At the r2SCAN level, the (01-11) surface of Sr17MgCu18P18 in P-3m1 shows a surface energy σ of 0.99 J m-2.
At the r2SCAN level, YAl2N3 in Cmc21 shows a heat of formation of -1.64 eV atom⁻¹.
According to r2SCAN, Fe7Co4Ga in C2/m has a calculated band gap of 0.00 eV.
At the r2SCAN level, a neutral titanium-site vacancy (VTi) in orthorhombic calcium titanium oxide shows a net moment change per monovacancy (ΔM_vac) of 0.00 Bohr magnetons.
According to r2SCAN, Ba3P2O6 in R-3m (no spin) has an average volume per atom of 17.2 Å^3/atom.
According to r2SCAN, Ba7MgMn4Fe4O24 in Cm has a maximum local moment m_max of 3.35 Bohr magnetons, a μ_0M of 0.66 T, an absolute spin polarisation at the Fermi level of 100 % and an E(lowest non-FM order) − E(FM) of 11 meV per magnetic atom.
At the r2SCANh level, Pb24Ti7SnO40 in P1 shows a magnetic moment per atom of 0.00 μ_B/atom.
According to r2SCAN, MgAg2In in Fm-3m has a G of 26 GPa and a Young modulus of 70 GPa.
At the RPBE level, the (301) surface of Pd8Pb in I4/mmm shows a hydrogen adsorption energy calculated with the RPBE functional of -0.47 eV.
According to r2SCAN, the (100) surface of Sr2AlGe3 in Pnma has a work function of 2.98 eV.
At the r2SCAN level, SmScSi in I4/mmm shows a G of 51 GPa and a Young modulus of 125 GPa.
At the r2SCAN+rVV10 level, AgCdInSe3 in Cm shows a D_calc of 5.67 g cm⁻³, a formation energy ΔE_cp relative to the most competing phases of 14 meV per atom and a cohesive energy per atom of 3.10 eV atom⁻¹.
According to r2SCAN, Y2Mo3O12 in C2/c has a G of 34 GPa and a Young modulus of 90 GPa.
According to r2SCAN, Zr5Ga4 in P63/mcm has a magnetic moment per atom of 0.00 μ_B/atom.
According to r2SCAN+rVV10, CaY2O4 in Fd-3m (remark: with most of the surface rearranged) has an elongation ratio of the Wulff shape of 1, a flatness of the Wulff construction of 1, a percentage area of the main crystallographic form in the equilibrium habit of 69 %, a mean specific surface energy of the Wulff polyhedron of 1.314 J m-2, an energy of formation of a 5 nm nanocrystal of -3.498 eV atom⁻¹ and a sphericity (Wulff construction) of 0.89.
At the r2SCAN level, the (021) surface of Na3Ca2SbS6 in C2/m (remark: may be polar) shows a surface energy σ of 0.55 J m-2.
At the r2SCAN level, Ti3SnO8 in P2 shows a hole polaron level depth (ε_pol − E_VBM) of 1.72 eV and a hole self-trapping energy of 0.569 eV.
According to r2SCAN, the (0001) surface of barium antimonate in P-31m (remark: about 2.7 eV more on a face of like energy) has a semilocal IP of 4.85 eV and an E_vac − E_CBM (semilocal DFT) of 1.07 eV.
According to r2SCAN+rVV10, AgGa32SiBi16P15 in P2 (spin polarisation off) has an average volume per atom of 24.9 Å^3/atom.
At the r2SCAN level, the (11-20) surface of ordered CdTe0.8Se0.2 in P3m1 shows an ionization potential of 5.63 eV.
According to the study of a defect (r2SCAN, against HSE06's band edges, with one trapped carrier's self-interaction removed), a potassium atom occupying a strontium lattice site (KSr) in n = 3 Ruddlesden–Popper Sr4Ti3O10 has a ΔH_f of the defect at E_F = E_VBM + E_g/2 in its most favorable growth limit of 0.37 eV.
At the r2SCAN+rVV10 level, LiSn2As3 in Cc (remark: with most of the surface rearranged) shows an elongation ratio of the Wulff shape of 1.05, a flatness of the Wulff construction of 1.03, a percentage area of the main crystallographic form in the equilibrium habit of 25 % and a sphericity (Wulff construction) of 0.95.
At the r2SCAN level, the (031) surface of Ni3B in Pnma (no spin) shows a work function of 5.12 eV.
At the r2SCAN level, a neutral aluminum-site vacancy (VAl) in iron(II) aluminate in I41/amd shows a net moment change per monovacancy (ΔM_vac) of 0.00 Bohr magnetons.
At the BEEF-vdW, on RPBE's structures level, the (0001) surface of PtTe2 in P-3m1 shows an adsorption energy ΔE_O calculated with the BEEF-vdW functional of 2.10 eV, an E_ads of OOH (BEEF-vdW) of 4.22 eV and a difference in adsorption energies (O minus OOH) at the BEEF-vdW level of -2.13 eV.
At the HSE06 level, Ge5Te6 in R-3m shows a D_calc of 6.17 g cm⁻³ and a formation energy ΔE_cp relative to the most competing phases of 53 meV per atom.
At the r2SCAN level, La18Mn8GaSb36 in C2 shows an average volume per atom of 29.6 Å^3/atom.
According to the study of doping limits (r2SCAN, against HSE06's band edges), YIn3S6 in P21/m has an n-type doping limit below the CBM of -0.01 eV.
According to G0W0 from r2SCAN (with r2SCAN's spin-orbit coupling added), wurtzite gallium(III) phosphide has a calculated spin-orbit-corrected G0W0 minimum direct gap of 2.31 eV and a calculated G0W0+SOC direct–fundamental gap difference of 0.00 eV.
According to r2SCAN, fluorine in an interstitial position (F_{i}) in Fe4AlSi3 in P4/mmm has a binding energy E_b of one inserted F atom of -2.23 eV, a relaxation volume of one F interstitial of 14.0 Å^3 and a F-induced change in net cell magnetic moment (one atom added) of 0.00 Bohr magnetons.
According to r2SCAN+rVV10, the (116) surface of InSn2As in I-42d has a surface energy σ of 0.60 J m-2.
Experiment gives Rb2CuTaS4 (Fddd) a volume of 28.19 Å³/atom (diffraction). At the r2SCAN+rVV10 level, Rb2CuTaS4 in Fddd shows an average volume per atom of 27.5 Å^3/atom.